Calculated properties

Crystal & Symmetry & Case & measured & Functional & Mean atomic volume [Å3/atom] \\
\hline
GaAlPSb & #25 & - & - & r²SCAN+D3(BJ) & 24.2 \\
wurtzite AlAs & - & - & AlAs (F-43m): volume 22.67 Å³/atom (diffraction) & PBE+D3(BJ) & 22.8 \\
ordered WS$_{0.25}$Se$_{1.75}$ & #156 & biaxially strained by -2% in the (0001) plane & - & PBE+D3(BJ) & 18.8 \\
MoRu$_3$ & #44 & -0.75% uniaxial strain parallel to [001] & - & PBEsol & 13.7 \\